* FeCoPtNi (Pmmm, #47), biaxial ε∥ = +0.5%, (001) plane: r2SCAN DOS near EF (about ±0.2 eV) 0.504 states/eV per atom, spin polarisation of the electronic states near the Fermi level -43.32 %, maximum atom-resolved spin moment 3.138 μB
* Rb₂TeO₂F₄ (I4/m, #87), uniaxially strained by -0.75% along [100]: r2SCAN median energy of optical transitions 12.81 eV
* Ni2Cu7 (Immm): HSE06 calculated energy band gap 0.0 eV
* Ag2CoSiTe4 (I-42m): PET-OMat-S (machine-learned potential) V/N 30 Å3/atom
* VPt₇ (Fm3̄m, #225): PBEsol+SOC DOS near EF (about ±0.2 eV) 1.365 states/eV per atom, maximum atom-resolved spin moment 1.241 μB, max. abs. orbital moment on a single atom 0.062 μB
* In₃AlSbP₂As (Ima2, #46), biaxial ε∥ = +2%, (001) plane: r2SCAN energy difference ΔE with respect to the unstrained lattice 5.694 meV per atom, half-trace of the in-plane stress tensor (compression negative) 1.656 GPa
* C₂H₆Se₆ (P2₁/c, #14), under 2 GPa pressure: r²SCAN+D3(BJ) V/N 16 Å3/atom
* Ti₃Al (Pm3̄n, #223): PET-OMat-S (machine-learned potential) V/N 17 Å3/atom; vs measured: Ti3Al (P63/mmc): volume = 16.72 Å³/atom (300 K, diffraction)
* Rh₃Co₂ (R3̄m, #166): PBEsol formation energy from the elements 0.1 eV per atom
* Fe₄Ni₂GaPb (P4̄m2, #115): SevenNet-l3i5 (machine-learned potential) lowest Γ-point phonon frequency excluding acoustic modes (imaginary reported as negative) 66.53 1/cm
* zincblende MgS: HSE06 (remark: doubtful: it includes the strain energy of another functional's geometry) formation energy from the elements -1.5 eV per atom; vs measured: MgS (Fm-3m): formation enthalpy = -347 kJ/mol, or -1.8 eV/atom (298 K)
* C₅Cl₂BrI₂N (P2₁/c, #14): rVV10 V/N 22 Å3/atom
* RbSeO4F (P-1), on the lattice of RbSO4F: M08-SO calculated energy band gap 9.1 eV
* Ti₃Ag₃Au (Amm2, #38): MACE-MPA-0 (machine-learned potential) formation energy from the elements -0.1 eV per atom
* Hf₄MoN₄ (I4/m, #87), at the lattice parameters of Hf₄ZrN₄: r2SCAN bulk modulus B0 199 GPa
* InGa₄PAs₄ (R3m, #160), under 6 GPa pressure: GFN1-xTB (tight binding) V/N 22 Å3/atom
* Hg₃Zn₃SSe₅ (P3m1, #156): PET-MAD-S 1.6 (machine-learned potential) bulk modulus B0 54 GPa
* filled beta-cristobalite-type CsTaN2 (Fd-3m): mBJ calculated minimum vertical band gap 2.836 eV; vs measured: band gap = 2.2 eV (powder, diffuse reflectance)
* Ba₂ScBiN₆ (P4/mmm, #123), uniaxially strained by +1.6% along [110]: r2SCAN mean transverse normal strain -0.647 %
* Ba₃ZnSe₄ (R3̄c, #167): PBEsol calculated minimum vertical band gap 1.713 eV
* Zr₂WTiTe₈ (C2/m, #12), biaxial ε∥ = -1.5%, (100) plane: r²SCAN+rVV10 lattice parameter a 13.66 angstrom, lattice parameter b 7.522 angstrom, c lattice constant 6.493 angstrom, density 7.141 g/cm³, average distance from each atom to its closest neighbor 2.788 angstrom, smallest first-neighbour distance of zirconium 2.853 angstrom
* ScPt₂Cd (P4/mmm, #123): vdW-DF-cx formation energy from the elements -0.9 eV per atom
* Ti₂TaSn (P4₂/mmc, #131), biaxial ε∥ = +2%, (001) plane: HSE06 V/N 18 Å3/atom
* Ba₅V₅O₁₄ (P3̄m1, #164), biaxial ε∥ = +1.5%, (0001) plane: r2SCAN lattice parameter a 5.861 angstrom, c lattice constant 11.95 angstrom, density 5.444 g/cm³, average distance from each atom to its closest neighbor 2.041 angstrom, smallest first-neighbour distance of oxygen 1.698 angstrom, largest O–ligand distance in the first coordination shell 2.014 angstrom; vs measured: unstrained Ba5V5O14 (P-3m1): a = 5.78, c = 11.897 Å (powder, Guinier XRD)